Simulation summary

With r2SCAN, we obtain for Sb1 Zr3 (Pm-3m, cubic) (keeping the Ti3Sb lattice) a calculated band gap Eg of 0.00 eV. Calculations on Al3 Ni2 Ti1 (P4/mmm, tetragonal) (keeping the CoNi2Al3 lattice) with HSE06 yield a calculated band gap Eg of 0.00 eV. Calculations on CuGaSeTe (I212121) with HSEsol+SOC yield a calculated band gap Eg of 1.05 eV. Experimentally, CuGaSeTe (I-42d) has a band gap of 1.4 eV (film, optical transmittance and reflectance). Calculations on Ag1 Ni4 Sc1 (F-43m, cubic) with PBEsol+DMFT yield a calculated band gap Eg of 0.00 eV. Calculations on Ag1 Ga2 Pd1 Ti2 (P-6m2, hexagonal) with HSE06 yield a calculated band gap Eg of 0.00 eV. With r²SCAN+D3(BJ), we obtain for Cu1 In3 La4 (Pmm2, orthorhombic) (-0.5% [010] uniaxial strain) a calculated band gap Eg of 0.00 eV. Calculations on Ba4Sc4As3P (I4mm) with HISS yield a calculated band gap Eg of 0.00 eV. Calculations on Ag2 B1 In1 S4 (I-4, tetragonal) with GW (G₀W₀@r²SCAN) yield a calculated band gap Eg of 2.08 eV. With PBEsol+D3(BJ), we obtain for SiF4 (silicon tetrafluoride) (I-43m, cubic) a calculated band gap Eg of 7.68 eV. Calculations on Ag2 Br4 Pb1 (C2/m, monoclinic) (biaxial ε∥ = +0.75%, (010) plane) with LDA yield a calculated band gap Eg of 2.20 eV. With PBEsol, we obtain for half-Heusler ZrCoAs ((001) biaxial strain, ε∥ = +2.4%, ε⊥ = 0) a calculated band gap Eg of 1.15 eV. With WC, we obtain for scheelite-type SrMoO4 (I41/a) a calculated band gap Eg of 3.61 eV. Calculations on Cd2 Hg3 Te5 (R3m, rhombohedral) (biaxial ε∥ = -3%, (0001) plane) with PBEsol yield a calculated band gap Eg of 0.00 eV. Calculations on Sc2CoIn (P4/mmm) (-1% biaxial strain in the (100) plane) with HISS yield a calculated band gap Eg of 0.00 eV. With GW (G₀W₀@PBE), we obtain for Hf2 P2 Se1 (P-3m1, trigonal) a calculated band gap Eg of 0.42 eV. With HSE06, we obtain for Ba1 S3 Sr2 (P-3m1, trigonal) a calculated band gap Eg of 3.26 eV. With M06-SX, we obtain for S1 Sn1 Te7 Zr3 (P3m1, trigonal) a calculated band gap Eg of 0.00 eV. With HSE06, we obtain for Br1 Fr2 I3 Tl2 (Pm, monoclinic) (-2% [001] uniaxial strain) a calculated band gap Eg of 3.71 eV. With HSE06, we obtain for Br1 C2 I1 La2 N4 (Pm, monoclinic) a calculated band gap Eg of 3.88 eV. With r2SCAN, we obtain for Hf3NbCN3 (Pmmm) (on the lattice of Hf3ZrCN3) a calculated band gap Eg of 0.00 eV. With sX-LDA, we obtain for tetradymite-type Sb2SeTe2 (R-3m) (+2.25% shear strain between [1-100] and [0001]) (remark: doubtful: the gap is so narrow that the bands may be crossed or inverted) a calculated band gap Eg of 0.04 eV. In the lab, unstrained Sb2SeTe2 (R-3m) shows a band gap of 0.34 eV (296 K, optical transmission). Calculations on VAu4 (I4/mmm) (+1.5% biaxial strain in the (001) plane) with r²SCAN-L yield a calculated band gap Eg of 0.00 eV. Calculations on Al1 As3 Ga3 N1 (P3m1, trigonal) with LDA yield a calculated band gap Eg of 0.00 eV. With HSE06, we obtain for La1 Ni1 Sb2 (P4/nmm, tetragonal) a calculated band gap Eg of 0.00 eV. With HSE06, we obtain for Nb3 Pd2 (I4/mmm, tetragonal) ((001) biaxial strain, ε∥ = +3%, ε⊥ = 0) a calculated band gap Eg of 0.00 eV. With HSE06, we obtain for Br1 Cs2 F5 K1 Mo1 (I4mm, tetragonal) (biaxial ε∥ = -1.5%, (001) plane) a calculated band gap Eg of 3.77 eV. With MS1, we obtain for Ag1 Ga1 O4 Zn2 (I-42m, tetragonal) a calculated band gap Eg of 0.19 eV. Calculations on Hf2 S3 Se5 Zr2 (P3m1, trigonal) with HSE06+D3(BJ) yield a calculated band gap Eg of 0.80 eV. Calculations on Ge1 Mn1 Rb2 S4 (I-42m, tetragonal) with PBEsol+DMFT yield a calculated band gap Eg of 2.95 eV. With HISS, we obtain for Li6 Lu1 P4 Y1 (C2/m, monoclinic) a calculated band gap Eg of 1.09 eV. Calculations on AgInSe (Cmcm) (on the lattice of KInSe) with HSE06 yield a calculated band gap Eg of 0.00 eV. With MS-PBEl, we obtain for Pt2 Ru4 Ta1 W1 (C2/m, monoclinic) a calculated band gap Eg of 0.00 eV.